Computed values

* LaPt2ZnSi2 (P-3m1): HSE06 calculated band gap 0.00 eV
* Ba2N2Cl (C2/c, monoclinic): r²SCAN+D3(BJ)-ATM calculated band gap 0.00 eV
* MgSO4 (Cmcm, orthorhombic): HSE06 calculated band gap 7.88 eV
* Hf2CrN3 (Immm, orthorhombic), -1.5% biaxial strain in the (001) plane: HSE06 calculated band gap 0.00 eV
* ordered In0.25Al0.75P (P-4m2, tetragonal), at 2 GPa: WC calculated band gap 1.39 eV
* ScBr2I (Cmcm, orthorhombic): HSE06 calculated band gap 2.45 eV
* ScPdZn (Cmcm, orthorhombic): r2SCAN calculated band gap 0.00 eV
* chalcopyrite ZnSiP2 (I-42d, tetragonal), at 2.5 GPa: TASK calculated band gap 1.93 eV [experimental value: ZnSiP2 (I-42d) at ambient pressure: band gap = 2.14 eV (124 K, pseudodirect or indirect, weak, E perpendicular to c, possibly defect-related, absorption)]
* FeGe3Se2Te2 (Cm, monoclinic): HSE06 (remark: not the ground state; doubtful: it relaxed to a cell whose proportions differ from the given one's by over 8%) calculated band gap 0.81 eV
* Tl5P3S3 (Pmm2): rSCAN calculated band gap 0.00 eV
* Sb2Se2Te (C2/m): GW (G0W0@r²SCAN) calculated band gap 0.61 eV
* Mo4AlGeC2 (P-6m2, hexagonal): HSE06 calculated band gap 0.00 eV
* K2MgGeS4 (I-42m, tetragonal): DD-PBE0 calculated band gap 4.84 eV
* La2AgAuO6 (Pm, monoclinic): HSE06 calculated band gap 2.53 eV
* Ag2HgSiS4 (I-42m, tetragonal): HSE06 calculated band gap 1.53 eV
* Fe2As (P4/nmm, tetragonal): LDA calculated band gap 0.00 eV [experimental value: band gap = 0 eV (metallic, no gap)]
* BaCa2Br6 (P-31m, trigonal), -1.2% uniaxial strain along [0001]: PBEsol calculated band gap 4.66 eV
* Ag3Cu (P63/mmc, hexagonal), on the lattice of Pt3Cu: LDA calculated band gap 0.00 eV
* Pb3SnSe3Te (R3m, rhombohedral), -1% biaxial strain in the (0001) plane: PBEsol calculated band gap 0.00 eV
* Ga2Se2Te (I41md, tetragonal), -3% biaxial strain in the (110) plane: HSE06 calculated band gap 2.47 eV
* coesite (SiO2) (C2/c, monoclinic), +1% biaxial strain in the (010) plane, other dimensions held: B3LYP calculated band gap 7.92 eV [experimental value: unstrained SiO2 (phase not stated): band gap = 9.0 eV (300 K)]
* ordered Hf0.5Ti0.5Se3 (Pm, monoclinic), on the lattice of HfTiS6: HSE06+D3(BJ) calculated band gap 0.00 eV
* ordered Zn0.5Hg0.5SnO3 (R3, rhombohedral), on the lattice of ZnHgPb2O6: QSGW calculated band gap 1.99 eV
* VMoN (Imma), on the lattice of TiMoN: PBEsol+DMFT calculated band gap 0.00 eV